How well do first-principles methods describe Ba6Mg11F34 (P-1)?

Volume. Calculations give 13.16 Å³/atom with r2SCAN. In the lab it is 13.25 Å³/atom (diffraction).